Calculated properties

With PBE+D3(BJ), we obtain for WZrS4 (C2/m, no. 12) (at 3 GPa) a volume of 18 A^3/atom.

With optB88-vdW, we obtain for Mn2TeSe (P3m1) (spins alternating (11-20) planes) a volume of 28 A^3/atom.

Experiment gives unstrained FeF3 (R-3c) a volume of 12.98 Å³/atom (diffraction). With DFT-PBE, we obtain for rhombohedral FeF3 (R-3c, no. 167) (+3% biaxial strain in the (0001) plane) (remark: doubtful) a volume of 15 A^3/atom.

Calculations on Co2MoVP4 (P-6m2, no. 187) (-1.5% uniaxial strain along [0001]) with DFT-PBE yield a volume of 13 A^3/atom.

With DFT-r2SCAN, we obtain for MgGeN2 (P3m1, no. 156) a volume of 12 A^3/atom.

Experiment gives Ge (Fd-3m) a volume of 22.64 Å³/atom (298 K, diffraction). Calculations on Ge with DFT (LDA) yield a volume of 22 A^3/atom.

With DFT (LDA), we obtain for Sn2InN (P6_3/mmc, no. 194) a volume of 20 A^3/atom.

With SevenNet-0+D3(BJ) (machine-learned potential), we obtain for Cs3Na3O2Br2 (Fmmm, no. 69) a volume of 29 A^3/atom.